{"compound": "HgCd2S3", "space_group": "No. 9", "system": "Li on the Hg site", "method": "the study of a defect (r²SCAN+rVV10, against HSE06's band edges)", "defect's formation energy in mid-gap, under the growth that favours it [eV]": 0.37}
{"compound": "Fe9Co7", "space_group": "Pm-3m", "method": "r2SCAN", "mean energy of a set of vacancies [eV]": 1.75}
{"compound": "ErGaF6", "space_group": "Fm-3m", "method": "r²SCAN+rVV10", "bulk modulus [GPa]": 106}
{"compound": "CaY(0001)", "space_group": "No. 166", "method": "r2SCAN", "surface energy [J/m²]": 0.56}
{"compound": "Sr2TeF2", "space_group": "No. 139", "method": "an estimate of Ce³⁺'s light (r²SCAN+U ΔSCF and a learned potential's force constants, scaled to measurement)", "estimated energy of Ce³⁺'s 5d-4f emission [eV]": 2.52}
{"compound": "BiAl(BO3)2(10-17)", "space_group": "No. 148", "method": "r2SCAN", "surface energy [J/m²]": 0.75}
{"compound": "ZrTi4N", "space_group": "No. 15", "system": "C interstitial", "method": "r2SCAN", "binding energy of one added C atom [eV]": 1.72, "volume that one added C atom takes up [Å³]": 4.8, "change of the cell's net moment with one C atom added [μB]": 0.00}
{"compound": "Hf2TaRu5B2", "space_group": "P4/mbm", "system": "(100) surface", "method": "BEEF-vdW, on RPBE's structures", "adsorption energy of H by BEEF-vdW [eV]": -0.88}